Simulation summary

AlBNAs (11-20) surface [R3m], 9.8 Å slab by HSE06@PBE -> computed E_gap 1.43 eV
rock-salt rubidium fluoride [Fm-3m] by DFT (PBEsol) -> computed E_gap 5.62 eV [lab value: band gap = 10.3 eV]
Ga2GeSiO7 (010) surface [Cm], 12.2 Å slab by r2SCAN+D3(BJ) -> computed E_gap 2.96 eV
lithium arsenide (11-20) surface [P6/mmm], 6.8 Å slab by HSE06@PBE -> computed E_gap 1.24 eV
CuPt-type InGaP2 (11-20) surface, 8.0 Å slab by PBE0@PBE -> computed E_gap 2.69 eV [lab value: bulk Ga0.5In0.5P (CuPt-ordered, R3m): band gap = 1.85 eV (298 K, ordered alloy, smallest gap observed)]
Al3Ga5As8 [Cm] by DFT (PBE) -> computed E_gap 0.71 eV
SnSeS [Imma] by HSE06@PBE -> computed E_gap 0.97 eV [lab value: SnSeS (alloy, P-3m1): band gap = 1.59 eV (nanostructure, diffuse reflectance)]
B2 ScCu [Pm-3m] by DFT (r2SCAN) -> computed E_gap 0.00 eV [lab value: band gap = 0 eV (CsCl type, a metal, no gap)]
MgZn4O5 [C2/m], (100) surface, 13.0 Å film by HSEsol -> computed E_gap 1.12 eV [lab value: Zn0.8Mg0.2O (alloy, wurtzite, P63mc): optical gap = 3.75 eV (film, 300 K, nominal composition, Mg fraction 0.1725 by EDX, Tauc plot of absorption)]
Pb3CdS4 [R-3m] by DFT (PBE) -> computed E_gap 0.64 eV
CdI2-type MgI2 [P-3m1] by DFT-LDA -> computed E_gap 3.36 eV
InAl5N6 [Cm] by HSE06@PBE -> computed E_gap 3.75 eV
tritin tetroxide [P42/mbc] by hybrid DFT (HSE06) -> computed E_gap 2.33 eV [lab value: Sn3O4 (phase not stated): band gap = 2.9 eV (approximate value)]
silver tetrafluoroaurate [I4/mcm] by DFT-LDA -> computed E_gap 0.88 eV
beta-cristobalite silica [I-42d] by HSEsol -> computed E_gap 7.63 eV [lab value: SiO2 (amorphous): band gap = 8.9 eV (approximate)]
In3AlP4 [Cm] by PBE+D3 -> computed E_gap 1.00 eV [lab value: In3AlP4 (alloy, P63mc): band gap = 2.05 eV (nanostructure, 300 K, cathodoluminescence)]
vacancy-ordered double perovskite cesium hexachloroplumbate(IV) by PBE+D3(BJ) -> computed E_gap 1.54 eV
scheelite-type LuVO4 [I41/a], (001) surface, 5.5 Å film by DFT (PBEsol) -> computed E_gap 2.93 eV [lab value: bulk LuVO4 (I41/amd): band gap = 3.76 eV (optical absorption)]
Li2MgPb (0001) surface [P63/mmc], 13.0 Å slab by RPBE -> computed E_gap 0.00 eV
HfNbO4 [I41/amd] by DFT (PBE) -> computed E_gap 0.00 eV
ZrPtSe4, sheet by hybrid DFT (HSE06) -> computed E_gap 0.63 eV
SnHfO3 [R-3] by LAK -> computed E_gap 2.38 eV
α-quartz germanium dioxide by HSE06@PBE -> computed E_gap 5.29 eV [lab value: band gap = 6.6 eV (hexagonal, quartz type)]
wurtzite GaP [P63mc], (11-20) surface, 5.7 Å film by GLLB-SC -> computed E_gap 2.12 eV [lab value: GaP (P63mc): band gap = 2.19 eV (nanostructure, film, 10 K, photoluminescence excitation)]
Al3As2Sb [P3m1], (11-20) surface, 6.2 Å film by DFT (r2SCAN) -> computed E_gap 0.44 eV
Mo2Te3S [Cm] by rev-vdW-DF2 -> computed E_gap 0.61 eV
HZO (010) surface [Pc], 5.0 Å slab by HSE06@PBE -> computed E_gap 5.21 eV
Bi2Te2Se [R-3m], two-dimensional structure, 1L by HSE06@PBE -> computed E_gap 1.39 eV [lab value: bulk Bi2Te2Se (R-3m): band gap = 0.3 eV]
wurtzite indium phosphide [P63mc] by DFT (PBEsol) -> computed E_gap 0.44 eV [lab value: InP (P63mc): band gap = 1.42 eV (nanostructure, 300 K, photoluminescence)]
CdHgSe2 (11-20) surface [P3m1], 6.5 Å slab by DFT (PBEsol) -> computed E_gap 1.36 eV
LaMn2Ge2 (101) surface [I4/mmm], 11.4 Å slab by DFT (PBEsol) -> computed E_gap 0.00 eV
δ-dinickel silicide (100) surface, 7.4 Å slab by revPBE -> computed E_gap 0.00 eV [lab value: bulk Ni2Si (Pnma): band gap = 0 eV (metallic, no gap)]